[MACE-MPA-0 (machine-learned potential)] NiInCu2 (I-4m2): elastic stiffness coefficient c44 = 73.19 GPa, Hill-averaged Poisson ratio = 0.377, polycrystalline P-wave velocity = 4.319 km s⁻¹, transverse acoustic velocity vT in polycrystalline form = 1.921 km s⁻¹, Debye temperature ΘD from the average sound velocity = 268.9 K
[PET-MAD-S 1.6 (machine-learned potential)] ordered BaMg0.5Cd1.5Ge2 (C222) (remark: without LO-TO splitting): top zone-centre optical mode = 236 cm⁻¹
[HSE] Al1 Cu1 In1 Li1 S2 Te2 (P1): atomic volume = 24.9 Å3/atom
[PBEsol+DMFT] Ca1 Fe1 O8 S2 (C2/m): maximum PM-phase persistent d-shell moment = 3.873 μB, highest instantaneous on-site magnetic moment of the d electrons = 3.889 μB
[LDA] YZrB4 (P6/mmm): heat of formation = -0.88 eV/atom
[r²SCAN] O2 Y1 (C2/m): calculated E_gap = 4.37 eV
[r2SCAN+D4] Ag3 Au1 Se2 (R32): atomic volume = 25.3 Å3/atom [experiment: Ag3 Au1 Se2 (I4132): volume = 20.62 Å³/atom (diffraction)]
[HSE] trimanganese silicide (Pm-3m): D(E) averaged from about 0.2 eV below to about 0.2 eV above EF = 0.580 states/eV per atom, spin polarization P close to the Fermi level = -55.16 %, maximum spin magnetic moment on a single atom = 4.219 μB [experiment: Mn3Si (Heusler type, Fm-3m): ordered moment = 0.2 μB (for Mn, Mn II site, approximate)]
[MACE-MPA-0 (machine-learned potential)] CSi5 (C2/m) (remark: doubtful: it relaxed to a cell whose proportions differ from the given one's by over 8%): lowest zone-center optical phonon frequency (negative if imaginary) = 124.2 cm⁻¹
[PET-OMat-S (machine-learned potential)] ordered In0.8Ga0.2P0.2As0.8 (R3m), (0001) biaxial strain, ε = +1.5%: lowest zone-center optical phonon frequency (negative if imaginary) = 33.57 cm⁻¹
[SevenNet-l3i5+D3(BJ) (machine-learned potential)] Br2 I3 In1 K4 (C2/m), +3% [010] uniaxial strain: E(ε) − E(0) = 3.349 meV atom⁻¹, axial stress under uniaxial loading (tensile positive) = 0.847 GPa
[HSE] Ag2ZnSiS4 (I-4): calculated E_gap = 2.82 eV [experiment: Ag2ZnSiS4 (Pc): optical gap = 3.28 eV]
[PET-OMAD-S+D3(BJ) (machine-learned potential)] ScSbSe3 (P21/m): lowest zone-center optical phonon frequency (negative if imaginary) = 48.46 cm⁻¹
[r²SCAN] As1 Ba1 (P-6m2): bulk modulus B0 = 35 GPa
[Stillinger-Weber (force field)] Cd4 Hg2 S3 Se2 Te1 (C2), P = 6 GPa: atomic volume = 24.9 Å3/atom
[LDA] ordered Ga0.4In0.6As0.6Sb0.4 (Imm2): calculated E_gap = 0.00 eV